First-principles data

- (11-20)-oriented TaWCN surface (#187), 5.8 Å thick layer: r2SCAN+SOC (remark: doubtful: it includes the strain energy of another functional's geometry) surface energy γ 3.32 J m-2
- CaGa<sub>2</sub>O<sub>4</sub> (#227): r2SCAN+D3(BJ) calculated widest DOS gap near the Fermi level E<sub>F</sub> 3.539 eV, calculated E<sub>LUMO</sub> − E<sub>HOMO</sub> 3.539 eV
- orthorhombic MgGeN2 (Pna21), Si substituting for Ge, 1 in 8: SCAN+rVV10 calculated widest DOS gap near the Fermi level E<sub>F</sub> 3.474 eV, calculated E<sub>LUMO</sub> − E<sub>HOMO</sub> 3.474 eV; vs expt.: MgGeN2 (Pna21): band gap 4.28 eV (film, optical transmittance)
- (010)-oriented YSeO<sub>3</sub>F surface (#11), 14.0 Å thick layer: r²SCAN CBM depth below vacuum 2.53 eV
- (11-20)-oriented CsMnVCl<sub>6</sub> surface (#149), 6.3 Å thick layer: r²SCAN (remark: doubtful: the reference from which the result counts may be unsound) surface energy γ 0.12 J m-2
- Ga<sub>5</sub>AlP<sub>5</sub>As (#1), S<sub>P</sub> (site 4 of 5), substituted fraction x = 1/10: optB88-vdW calculated E<sub>LUMO</sub> − E<sub>HOMO</sub> 0.000 eV
- Fe5Ni6Cu (Cmmm), (010) surface, 10.5 Å film: SevenNet-l3i5 (machine-learned potential) surface energy γ 2.10 J m-2
- CoNi<sub>7</sub> (#187), C<sub>i</sub><sup>0</sup>, Ni-rich environment, 24 atoms per supercell: GGA-PBEsol defect formation enthalpy ΔH<sub>f</sub> 0.74 eV
- Zr<sub>2</sub>TiSnTe<sub>8</sub> (#10): r²SCAN calculated E<sub>g</sub> 0.00 eV
- (100)-oriented BaIn<sub>2</sub>Te<sub>4</sub> surface (#97), 16.9 Å thick layer: HSE06 calculated E<sub>g</sub> 1.91 eV
- Y<sub>4</sub>ScSe<sub>7</sub> (#8), S<sub>Se</sub> (site 5 of 7), substituted fraction x = 1/21: r²SCAN density of electronic states g(E) within roughly 0.4 eV on either side of the Fermi level 0.218 states/eV per atom
- TiVO<sub>4</sub> (#11): GGA-PBEsol G<sub>H</sub> 27.21 GPa, aggregate Young's modulus Y (VRH) 72.26 GPa, maximum local spin moment 0.709 μB, Voigt-Reuss-Hill Poisson ratio ν<sub>VRH</sub> 0.328, longitudinal sound velocity v<sub>l</sub> (polycrystalline) 6.122 km/s, aggregate shear-wave velocity V<sub>S</sub> 3.098 km/s
- CoNi2Cu3Al6 (Cmmm): HISS density of electronic states g(E) within roughly 0.4 eV on either side of the Fermi level 0.184 states/eV per atom, degree of spin polarisation around E<sub>F</sub> -16.49 %, maximum local spin moment 1.466 μB
- CaPt<sub>3</sub>PdB (#191), Au<sub>Pd</sub>, substituted fraction x = 1/6: GGA-PBEsol substitution energy -0.23 eV
- Ba<sub>4</sub>CuAgO<sub>8</sub> (#65): PBEsol+DMFT largest screened d-shell local moment in the paramagnetic phase 0.050 μB, maximum equal-time d-shell moment 0.863 μB, quasiparticle mass enhancement 1/Z 1.061
- CuCrO<sub>4</sub> (#15): GGA-PBEsol cell length a 7.587 Å, b 6.538 Å, unit-cell edge length c 7.728 Å